Calculated properties

With HSEsol, we obtain for ZrICl (Pnma) a volume of 27.8 Å³/atom.
With DFT-r2SCAN, we obtain for BaAu4Ge4 (I4/m) (no spin) a volume of 23.0 Å³/atom.
With HSEsol, we obtain for orthorhombic AlNaPoTe (I2₁2₁2₁) a volume of 34.2 Å³/atom.
Calculations on Li2NiN (P6/mmm) with DFT-PBEsol yield a volume of 10.6 Å³/atom.
Calculations on rhombohedral GaAuZn₂O₄ (R3̄m) with DFT-r2SCAN yield a volume of 12.0 Å³/atom.
Calculations on cubic Sc₂MnS₄ (Fd3̄m) with DFT-r2SCAN yield a volume of 21.3 Å³/atom. Experimentally, it has a volume of 21.30 Å³/atom (diffraction).
Calculations on BaEuO2 (R-3m) with DFT-r2SCAN yield a volume of 18.3 Å³/atom.
With DFT-PBE, we obtain for tetragonal sodium tetrafluoroborate (I4₁/amd) a volume of 12.5 Å³/atom. When NaBF4 (Cmcm) is measured, the volume is 12.11 Å³/atom (diffraction).